Computed values

[revPBE] TbMnO3 [Pnma] (remark: in its own antiferromagnetic order; 4f moments left out): magnetic moment = 0.00 Bohr magnetons per atom
[HSE06+D3] Co3O4 [Fd-3m] (remark: D3 may have made this false; in its own antiferromagnetic order): magnetic moment = 0.00 Bohr magnetons per atom
[optB86b-vdW] delafossite PdCrO2 (remark: in its own antiferromagnetic order): magnetic moment = 0.00 Bohr magnetons per atom
[r²SCAN+D4] srebrodolskite (dicalcium ferrite) (remark: in its own antiferromagnetic order): magnetic moment = 0.00 Bohr magnetons per atom
[HSE06 hybrid DFT] MnP-type IrSi [Pnma]: magnetic moment = 0.07 Bohr magnetons per atom
[r²SCAN+D4] Heusler Co2TiSi: magnetic moment = 0.50 Bohr magnetons per atom [experimental value: saturation moment per atom = 0.49 μB (L2_1 Heusler, 5 K, SQUID magnetometry)]
[r2SCAN meta-GGA] C15 HfCo2 [Fd-3m, no. 227]: magnetic moment = 0.68 Bohr magnetons per atom
[rVV10] iron pyrite (FeS2): magnetic moment = 0.00 Bohr magnetons per atom
[r²SCAN+rVV10] copper metaborate [I-42d, no. 122]: magnetic moment = 0.10 Bohr magnetons per atom
[MS2] LiCa3OsO6 [R-3c, no. 167] (remark: in its own antiferromagnetic order): magnetic moment = 0.00 Bohr magnetons per atom
[vdW-DF-cx] spinel mercury chromium selenide: magnetic moment = 0.86 Bohr magnetons per atom [experimental value: saturation moment per atom = 0.806 μB (spinel)]
[HSE06+D3] MnIrSn [F-43m] (remark: in its own antiferromagnetic order): magnetic moment = 0.00 Bohr magnetons per atom
[DFT-LDA] hcp Sc [P63/mmc]: magnetic moment = 0.00 Bohr magnetons per atom
[PBE+U] CrOCl [Pmmn]: magnetic moment = 1.00 Bohr magnetons per atom
[HSEsol] yttrium nickel borocarbide [I4/mmm, no. 139]: magnetic moment = 0.00 Bohr magnetons per atom
[r²SCAN0] η-carbide-type Ti4Ni2O: magnetic moment = 0.51 Bohr magnetons per atom
[PBE0] hexagonal yttrium manganite [P63cm, no. 185]: magnetic moment = 0.27 Bohr magnetons per atom [experimental value: YMnO3 (hexagonal, P63cm): saturation moment per atom = 0.04 μB (in a saturating field, average per Mn over oxygen-deficient strained film on Al2O3 with coexisting ferromagnetic and antiferromagnetic regions, SQUID magnetometry)]
[LAK] CeRhIn5 [P4/mmm, no. 123] (remark: in its own antiferromagnetic order): magnetic moment = 0.00 Bohr magnetons per atom
[rVV10] FeB-type lanthanum monosilicide: magnetic moment = 0.00 Bohr magnetons per atom
[DFT-LDA] BaGd2ZnO5 [Pnma, no. 62]: magnetic moment = 0.00 Bohr magnetons per atom
[BEEF-vdW] pyrite-type manganese diselenide [Pa-3, no. 205] (remark: in its own antiferromagnetic order): magnetic moment = 0.00 Bohr magnetons per atom [experimental value: MnSe2 (P-3m1): saturation moment per atom = 1.3 μB (monolayer, film, approximate, MBE-grown on GaSe-seeded GaAs)]
[vdW-DF-cx] B1 cerium nitride: magnetic moment = 0.00 Bohr magnetons per atom
[rev-vdW-DF2] iron phosphorus trisulfide [C2/m, no. 12]: magnetic moment = 0.00 Bohr magnetons per atom
[B3LYP] HfRh [Pm-3m]: magnetic moment = 0.18 Bohr magnetons per atom